{"compound": "galena (PbS)", "space_group": "Fm-3m", "system": "-1.5% biaxial strain in the (001) plane", "method": "PBE", "volume [Å³/atom]": 26.3, "measured": "unstrained PbS (Fm-3m): volume 25.86 Å³/atom (120 K, diffraction)"}